Simulation summary

Measurements on MnSO4 (Cmcm) find a formation enthalpy of -1065.2 kJ/mol (orthorhombic). PBE gives MnSO4 [Cmcm] an energy of formation of -1.4 eV/atom.
r²SCAN0 gives barium orthovanadate [R-3m, no. 166] (remark: the highest of several in any direction) a LO phonon at Γ of 978 cm⁻¹.
Experiment gives Mg2Si (Fm-3m) a bulk modulus of 57 GPa. r²SCAN0 gives antifluorite magnesium silicide a bulk modulus of 60 GPa.
As measured, Ti5Ge3 (P63/mcm) has a = 7.552, c = 5.234 Å (Mn5Si3 type (D8_8), X-ray diffraction). BEEF-vdW predicts that Ti5Ge3 [P63/mcm] has a lattice constant a of 7.586 Å and a lattice constant c of 5.210 Å.
Experimentally, BeBr2 (Ibam) has a volume of 26.77 Å³/atom (diffraction). LDA predicts that beryllium bromide [Ibam, no. 72] has a volume of 24 Å³/atom.
r²SCAN+D3 predicts that gamma'-molybdenum monocarbide [P6_3/mmc, no. 194] has a bulk modulus of 356 GPa.
PBE gives Y-124 (Y124) an energy of formation of -1.7 eV/atom.
r2SCAN gives YNiAl2 [Cmcm] a volume of 18 Å³/atom.
Measurements on InKSe2 (C2/c) find a volume of 31.17 Å³/atom (diffraction). RPBE predicts that InKSe2 [C2/c, no. 15] has a volume of 36 Å³/atom.
Measurements on HgSe (F-43m) find a highest zone-centre phonon of 132 cm⁻¹ (far-infrared reflectivity). r²SCANh predicts that zinc-blende mercuric selenide [F-43m, no. 216] (remark: without LO-TO splitting) has a top optical phonon of 117 cm-1.
In experiments on LaNi5 (P6/mmm), the bulk modulus is 127 GPa (hexagonal). PBE+D3 gives CaCu5-type lanthanum pentanickel a bulk modulus of 148 GPa.
In the lab, BaIrO3 (C2/m) shows a net moment of 0.006 μB/atom (a weak ferromagnet's, saturated only at 20 T, at 5 K). PBE+D3 predicts that barium iridate [Pm-3m, no. 221] has a net moment of 0.0 μB/atom.
When CsIO3 (R3m) is measured, the band gap is 4.2 eV (powder). HSE06 predicts that cesium iodate [R3m, no. 160] has a calculated least direct gap of 4.56 eV.
Experimentally, CeVO4 (I41/amd) has a bulk modulus of 125 GPa (zircon, powder, 300 K, high-pressure synchrotron XRD). PBE, Reuss's bound, as under hydrostatic pressure predicts that wakefieldite (cerium orthovanadate) has a bulk modulus of 94 GPa.
In the lab, HfGeO4 (I41/a) shows a = 4.849 Å (scheelite, X-ray diffraction). rev-vdW-DF2 gives hafnium germanate [I4_1/a, no. 88] a lattice constant a of 4.875 Å and a lattice constant c of 10.539 Å.
LAK predicts that SnP2S6 [R3, no. 146] has a volume of 24 Å³/atom.
optB88-vdW predicts that antifluorite beryllium carbide has a bulk modulus of 204 GPa.
HSE06+D3 predicts that Ni3P [I-4] has a spin moment of Ni of 0.78 μB.
When SnZrS3 (Pnma) is measured, the volume is 23.63 Å³/atom (295 K, diffraction). r2SCAN gives SnZrS3 [Pnma, no. 62] a volume of 25 Å³/atom.
Experiment gives NaNbO3 (Pbcm) a formation enthalpy of -1325 kJ/mol (rhombic, 298 K). optB86b-vdW predicts that P-phase sodium niobium oxide has an energy of formation of -2.7 eV/atom.
As measured, EuS (Fm-3m) has a zone-centre LO phonon of 266.5 cm⁻¹ (cubic, IR measurement). PBE predicts that rock-salt europium monosulfide (remark: the same as without the splitting, since it is a metal in PBE) has a highest phonon at Γ with LO-TO splitting of 196 cm⁻¹.
LAK predicts that L21 SnHfRu2 has a volume of 17 Å³/atom.
Experimentally, CaMg(CO3)2 (R-3) has a refractive index of 1.61 (dolomite, powder, mean index) and a size of the birefringence of 0.179 (dolomite, at 589 nm). HSEsol gives dolomite CaMg(CO3)2 [R-3] (remark: of the electrons alone, at long wavelengths) a refractive index of 1.62 and a birefringence of 0.164.
B3LYP gives L21 VRu2Ge (remark: in its own antiferromagnetic order) a net moment of 0.0 μB/atom.
When NdB6 (Pm-3m) is measured, the volume is 10.05 Å³/atom (diffraction). SCAN gives neodymium hexaboride [Pm-3m, no. 221] a volume of 10 Å³/atom.
As measured, Cu2Mg (Fd-3m) has a formation enthalpy of -38.09 kJ/mol (calorimetry). rVV10 predicts that Cu2Mg [Fd-3m, no. 227] has an energy of formation of -0.1 eV/atom.
When TlInSe2 (I4/mcm) is measured, the volume is 27.90 Å³/atom (diffraction). AFQMC predicts that tetragonal thallium indium diselenide [I4/mcm, no. 140] (structure relaxed with r2SCAN+rVV10) (remark: in a supercell of 8 atoms, carried to the infinite crystal by the RPA) has a volume of 28 Å³/atom.
Experimentally, Ni2SiO4 (Fd-3m) has a shear modulus of 106 GPa (spinel, single crystal, 298 K), a C11 of 366 GPa (spinel, single crystal, 298 K) and a C12 of 155 GPa (single crystal, 293 K, Brillouin spectroscopy). Experimentally, Ni2SiO4 (olivine, Pnma) has a Poisson's ratio of 0.29 (single crystal, 298 K, Hill average of single-crystal constants, Brillouin scattering). PBE0 gives gamma-nickel(II) orthosilicate an isotropic shear modulus of 110 GPa, an isotropic Young's modulus of 283 GPa, an isotropic Poisson's ratio of 0.290, an elastic constant C11 of 372 GPa, an elastic constant C12 of 151 GPa and an elastic constant C13 of 151 GPa.
In experiments on BaMnO3 (P63mc), a = 5.672 Å (α, BaNiO3 type, X-ray diffraction). RPBE predicts that barium manganite [P6_3mc, no. 186] has a lattice constant a of 5.851 Å and a lattice constant c of 4.913 Å.
In experiments on SnS2 (P-3m1), the electronic permittivity is 7.6 (in the basal plane). B3LYP gives 2H-tin(IV) sulfide (remark: it relaxed far from the starting structure) an electronic permittivity of 4.20.
r²SCAN+D3 gives alpha-IrV [Cmmm, no. 65] a net moment of 0.0 μB/atom.
r2SCAN predicts that Ba4Ge3S9Cl2 [P6_3, no. 173] has an energy of formation of -1.6 eV/atom.